cobalt monophosphide (space group P2$_1$/c) / r²SCAN (remark: the magnetic order is undecided) / largest local moment 0.08 μ_B / magnetisation μ$_{0M}$ 0.02 T / magnitude of the spin polarization at the Fermi level 7 % / magnetic energy difference ΔE = E$_{other}$ − E$_{FM}$ (lowest-energy other order) 0.2 meV per magnetic atom
Mo$_8$PdCo$_7$Sr$_{16}$O$_{48}$ (space group P$\bar{1}$) / r2SCAN+U / largest local moment 2.61 μ_B / magnetisation μ$_{0M}$ 0.03 T / magnetic energy difference ΔE = E$_{other}$ − E$_{FM}$ (lowest-energy other order) -9 meV per magnetic atom
Fe$_3$MnN$_5$ (space group P3m1) / r²SCAN (remark: the magnetic order is undecided) / largest local moment 2.58 μ_B / magnetisation μ$_{0M}$ 0.38 T / magnitude of the spin polarization at the Fermi level 47 % / magnetic energy difference ΔE = E$_{other}$ − E$_{FM}$ (lowest-energy other order) 0.0 meV per magnetic atom
CaPbFeAlO5 (space group P212121) / r2SCAN+U / largest local moment 3.91 μ_B / magnetisation μ$_{0M}$ 0.00 T / magnetic energy difference ΔE = E$_{other}$ − E$_{FM}$ (lowest-energy other order) -191 meV per magnetic atom
FeCa$_2$O$_3$I (space group P4/nmm) / r2SCAN+rVV10 / largest local moment 3.60 μ_B / magnetisation μ$_{0M}$ 0.00 T / magnetic energy difference ΔE = E$_{other}$ − E$_{FM}$ (lowest-energy other order) -259 meV per magnetic atom
Cu$_3$Rb$_2$O$_4$ (space group C2/m) / r2SCAN+U+rVV10 / largest local moment 0.64 μ_B / magnetisation μ$_{0M}$ 0.00 T / magnetic energy difference ΔE = E$_{other}$ − E$_{FM}$ (lowest-energy other order) -102 meV per magnetic atom
Co2IrPd6Pt (space group P4/mmm) / r²SCAN / largest local moment 2.28 μ_B / magnetisation μ$_{0M}$ 0.62 T / magnitude of the spin polarization at the Fermi level 58 % / magnetic energy difference ΔE = E$_{other}$ − E$_{FM}$ (lowest-energy other order) 15 meV per magnetic atom
Ta$_2$AlO$_6$ (space group Cmmm) / r²SCAN / largest local moment 0.19 μ_B / magnetisation μ$_{0M}$ 0.03 T / magnetic energy difference ΔE = E$_{other}$ − E$_{FM}$ (lowest-energy other order) -6.7 meV per magnetic atom
Ba$_4$Cu$_3$O$_9$C (space group R3m) / r2SCAN+U / largest local moment 0.53 μ_B / magnetisation μ$_{0M}$ 0.00 T / magnetic energy difference ΔE = E$_{other}$ − E$_{FM}$ (lowest-energy other order) -145.9 meV per magnetic atom
Y3CoSi5 (space group P-62m) / r2SCAN+rVV10 (remark: the magnetic order is undecided) / largest local moment 1.01 μ_B / magnetisation μ$_{0M}$ 0.00 T / magnitude of the spin polarization at the Fermi level 0.00 % / magnetic energy difference ΔE = E$_{other}$ − E$_{FM}$ (lowest-energy other order) -1 meV per magnetic atom
Ni11Ir24In (space group Pmmm) / r²SCAN (remark: the magnetic order is undecided) / largest local moment 0.32 μ_B / magnetisation μ$_{0M}$ 0.04 T / magnitude of the spin polarization at the Fermi level 2 %
Ti3Si (space group P42/n) / r²SCAN / largest local moment 0.60 μ_B / magnetisation μ$_{0M}$ 0.00 T / magnitude of the spin polarization at the Fermi level 0.00 % / magnetic energy difference ΔE = E$_{other}$ − E$_{FM}$ (lowest-energy other order) -19 meV per magnetic atom
Mo$_7$Si$_{15}$BPO$_{48}$ (space group P1) / r2SCAN+U (remark: the magnetic order is undecided) / largest local moment 1.07 μ_B / magnetisation μ$_{0M}$ 0.00 T / magnetic energy difference ΔE = E$_{other}$ − E$_{FM}$ (lowest-energy other order) -6.1 meV per magnetic atom
Pd$_4$Rh$_2$Co$_3$ (space group Cm) / r²SCAN / largest local moment 2.27 μ_B / magnetisation μ$_{0M}$ 0.96 T / magnitude of the spin polarization at the Fermi level 68 % / magnetic energy difference ΔE = E$_{other}$ − E$_{FM}$ (lowest-energy other order) 32 meV per magnetic atom
NiMnSi (space group F$\bar{4}$3m) / r²SCAN / largest local moment 3.29 μ_B / magnetisation μ$_{0M}$ 0.91 T / magnitude of the spin polarization at the Fermi level 21 % / magnetic energy difference ΔE = E$_{other}$ − E$_{FM}$ (lowest-energy other order) 145 meV per magnetic atom [lab value: NiMnSi (Pnma): saturation moment per atom 0.8733 μB (saturation magnetization)]
MoV$_6$Se$_{14}$ (space group Cm) / r2SCAN+D4 (remark: the magnetic order is undecided) / largest local moment 1.04 μ_B / magnetisation μ$_{0M}$ 0.00 T / magnetic energy difference ΔE = E$_{other}$ − E$_{FM}$ (lowest-energy other order) -1 meV per magnetic atom